Calculated properties

formula, space group, case, observed, method, remark, result
Al3As2Sb, P3m1, +2% biaxial strain in the (0001) plane, -, mTASK, -, computed band gap 2.1 eV
Hg4SnSe5, No. 82, -, -, r2SCAN, -, computed band gap 0.7 eV
B1 NaCl, -, -, "volume = 21.99 Å³/atom (293 K, diffraction)", PET-MAD-S 1.6 (machine-learned potential), -, cell volume per atom 22 Å³/atom
InHg2CuSe4, No. 82, -, -, PBEsol, -, cell volume per atom 26 Å³/atom
Al5P2As3, No. 8, -, -, PET-OMAD-S (machine-learned potential), -, cell volume per atom 22 Å³/atom
Al3Pt2Lu, No. 191, -, -, PET-OMAD-S (machine-learned potential), -, bulk modulus K 130 GPa
Ba2SH2, No. 164, -, -, SCAN+rVV10, -, electron band mass 0.69 mₑ
SrPdSb, P-6m2, -, -, LDA, -, cell volume per atom 25 Å³/atom
TaScBa2O6, No. 225, in the Ba2FeTaO6 lattice, -, PET-OMat-S (machine-learned potential), without LO-TO splitting, ω_max(Γ) 825 cm⁻¹
Ge5Si3, No. 8, under biaxial strain of +1% in the (010) plane, -, HSE06, -, min. optical phonon freq. at Γ (imag. as negative) 77.90 cm⁻¹
Ti3Zr3C4, No. 5, -, -, r²SCAN+D3(BJ)-ATM, -, formation energy per atom -0.7 eV per atom
SnIn, No. 123, -, -, optPBE-vdW, -, cell volume per atom 29 Å³/atom
Zn3FeTi2, No. 166, -, -, PBEsol, doubtful, elastic stiffness c44 94.46 GPa; highest Gamma-point phonon wavenumber of the calculated cell 376.8 cm⁻¹; maximum local spin moment 1.674 μ_B; ν_H 0.243; longitudinal sound speed in the polycrystalline material 5.830 km s⁻¹; transverse sound velocity v_t of the polycrystalline aggregate 3.398 km s⁻¹
In2GaAlP3As, Cm, on the lattice of In2GaAlP3Sb, -, r2SCAN, -, average nearest-neighbor distance ⟨d_NN⟩ 2.491 Å; average nearest-neighbor distance at the 4-coordinate As site 2.575 Å
MgHg3S2Te2, Pm, -, -, PBEsol, without LO-TO splitting, ω_max(Γ) 342 cm⁻¹
TiTaSi2, No. 31, -, -, LAK, doubtful: it includes the strain energy of another functional's geometry, formation energy per atom -0.6 eV per atom
Te3SeO8, No. 5, -, Te3SeO8 (P-1): volume = 14.64 Å³/atom (diffraction), r2SCAN, -, cell volume per atom 15 Å³/atom
GaKS2, No. 140, -, -, HSE06+BSE, -, n(589 nm) with excitonic effects 2.376
Sc4PSe3, No. 221, under biaxial strain of +2% in the (111) plane, -, HSE06, doubtful, electronic density of states near the Fermi level (within about 0.2 eV) 0.476 states/eV per atom
Cu2NiGeS4, I-4, -, -, PET-OMat-S (machine-learned potential), -, cell volume per atom 18 Å³/atom
In5AlP4Bi2, No. 156, -, -, r²SCAN+D4, -, electronic density of states near the Fermi level (within about 0.4 eV) 0.142 states/eV per atom
SrAg2GaSn, I4mm, on the lattice of SrAg2GaGe, -, PBEsol, -, ρλ product along [001] 10.51 10⁻¹⁶ Ω m²
Li6AsSb, No. 187, -, -, PET-OMat-S (machine-learned potential), -, formation energy per atom -0.7 eV per atom
MgAuTa2, No. 123, -, -, HSEsol, -, bulk modulus K 146 GPa